First-principles data

compound; symmetry; case; functional; remark; result; observed
BaCaCl4F16; P422, No. 89; -; r2SCAN+rVV10; -; V/N 16.6 Å³ per atom; -
Co3NiSn2; P-3; -; r2SCAN; the magnetic order is undecided; magnetic moment 0.81 Bohr magnetons per atom; -
CuMn(CO3)2; P21/c, No. 14; -; r2SCAN+U; -; computed bandgap 1.42 eV; -
KIn3Al4Se8; P1, No. 1; -; r2SCAN+rVV10; -; incompressibility 23 GPa; -
Ga3VO7; C2, No. 5; -; r2SCAN; -; V/N 10.7 Å³ per atom; -
NiV2O5; Cmcm, No. 63; -; r2SCAN+U; -; computed smallest direct gap 1.25 eV; -
Ba2HfTiS6; P21/c, No. 14; -; r2SCAN+rVV10; -; computed bandgap 0.74 eV; -
BiScIrO6; P42nm, No. 102; -; r2SCAN+rVV10; -; "maximum local moment m_max 0.51 μB; magnetization 0.00 T; absolute spin polarisation at the Fermi level 0.00 %; ferromagnetic stabilization energy relative to the lowest competing magnetic order -9 meV per magnetic atom"; -
YMn3O5; R3m, No. 160; -; LDA+U, by the generalised Bloch theorem; -; spin-spiral period length 2π/q via the generalized Bloch theorem (GBT) 10 angstrom; -
TiNbNi2; P-3m1, No. 164; -; r2SCAN; -; magnetic moment 0.09 Bohr magnetons per atom; -
L12-ordered Fe3Pt; -; -; r2SCAN; -; V/N 13.1 Å³ per atom; volume 12.97 Å³/atom (diffraction)
SrNdCrRuO6; P21, No. 4; transition: Néel; HSE06 fit to orders, Monte Carlo; -; Néel point from a fit to magnetic orders with the HSE06 hybrid functional 232 K; -
Cs2AgAlAs2; P42/m, No. 84; -; HSE06 with spin-orbit coupling; -; computed bandgap 1.93 eV; -
Sr3Ni2H9; P-3m1, No. 164; -; r2SCAN; -; magnetic moment 0.00 Bohr magnetons per atom; -
Sc2Fe3Co; P63/mmc, No. 194; -; r2SCAN; -; V/N 14.5 Å³ per atom; -
BaIn2BiSb(01-18) surface; R-3m, No. 166; -; r2SCAN+rVV10; -; ionization energy 3.82 eV; -
CaSn2P2; R-3m, No. 166; -; rev-vdW-DF2; -; heat of formation -0.58 eV atom⁻¹; -
Cd2SeI2; P-3m1, No. 164; -; r2SCAN+D4; -; "shear modulus 12 GPa; Young modulus 31 GPa"; -
La3TiP5; P63/mcm, No. 193; -; r2SCAN; -; heat of formation -1.44 eV atom⁻¹; -
ZnTa2N4; Fd-3m, No. 227; -; r2SCAN; -; heat of formation -0.99 eV atom⁻¹; -
TiNb2O5; P-1; -; r2SCAN+U; -; "crystallographic density Dx 5.19 g cm⁻³; decomposition energy ΔEd (compound minus competing phases) 101 meV per atom"; -
TmSc3O6; I212121, No. 24; -; r2SCAN; 4f moments left out; magnetic moment 0.00 Bohr magnetons per atom; -
MgZnBeS3; Cc; -; r2SCAN+rVV10; -; magnetic moment 0.00 Bohr magnetons per atom; -
CuNb2Br2F12(01-1) surface; P-1, No. 2; -; r2SCAN+rVV10; -; surface energy σ 0.21 J/m²; -